{"formula": "smithsonite (ZnCO3)", "sg": "R-3c", "xc": "DFT (PBEsol)", "lowest optical phonon at the zone centre (negative if imaginary) [cm⁻¹]": 149.9, "mean lattice thermal conductivity at 300 K [W/(m K)]": 5.280, "lattice thermal conductivity across the c axis at 300 K [W/(m K)]": 5.248, "lattice thermal conductivity along the c axis at 300 K [W/(m K)]": 5.346, "mean lattice thermal conductivity at 300 K with a single isotope of each element [W/(m K)]": 5.359, "experiment": "thermal conductivity 3.47 W/(m K) (polycrystal, 308 K, Birch-type apparatus on machined disks), thermal conductivity 2.56 W/(m K) (smithsonite, 298 K), thermal conductivity 3.31 W/(m K) (polycrystal, 99% dense, 308 K, measured on a machined disk)"}
{"formula": "Li2ZrN2 (lithium zirconium nitride)", "sg": "No. 164", "xc": "DFT (r2SCAN)", "mean electron mass [electron masses]": 0.77}
{"formula": "Al2ScInN4", "sg": "No. 82", "xc": "DFT (PBEsol)", "theoretical smallest direct gap [eV]": 2.775}
{"formula": "ScAl3 (scandium trialuminide)", "sg": "No. 221", "case": "on the lattice of RhAl3", "xc": "revPBE", "remark": "doubtful", "mean Fermi velocity [10⁵ m/s]": 8.657}
{"formula": "MgGeN2 (magnesium germanium nitride)", "sg": "No. 156", "xc": "r2SCAN+D3(BJ)", "remark": "doubtful", "hole mass (harmonic mean over directions) [m_e]": 0.660}
{"formula": "D022 niobium trialuminide", "xc": "DFT (PBEsol)", "transverse speed of sound in a polycrystal [km/s]": 4.900, "elastic Debye temperature [K]": 642.2}
{"formula": "tetragonal strontium acetylide", "case": "+2% uniaxial strain along [110], other dimensions held", "xc": "PBE0@PBE", "theoretical smallest direct gap [eV]": 4.526}
{"formula": "sphalerite (zinc monosulfide)", "case": "+1.5% biaxial strain in the (001) plane", "xc": "WC", "mean electron mass [electron masses]": 0.16, "experiment": "unstrained ZnS (zincblende, F-43m): electron mass 0.3 m_e (298 K)"}
{"formula": "AlTi2C MAX phase", "sg": "No. 194", "case": "+1% biaxial strain in the (0001) plane", "xc": "DFT (r2SCAN)", "density of states within about 0.2 eV of the Fermi level [states/eV per atom]": 0.318, "energy relative to the unstrained cell [meV/atom]": 3.055, "mean in-plane stress, positive in tension [GPa]": 3.502}
{"formula": "rock salt lutetium monosulfide", "sg": "No. 225", "xc": "DFT (PBEsol)", "lattice constant a [Å]": 5.307, "density [g/cm³]": 9.199, "mean distance to the nearest neighbour [Å]": 2.654, "shortest distance from Lu to its first shell of neighbours [Å]": 2.654, "longest distance from Lu to its first shell of neighbours [Å]": 2.654, "experiment": "a = 5.35 Å (cubic)"}
{"formula": "Pd2CuSb", "sg": "P3m1", "xc": "DFT (PBEsol)", "remark": "without LO-TO splitting", "top optical phonon [cm⁻¹]": 229}
{"formula": "InBN2", "sg": "No. 115", "xc": "DFT (PBEsol)", "remark": "doubtful", "static permittivity": 18}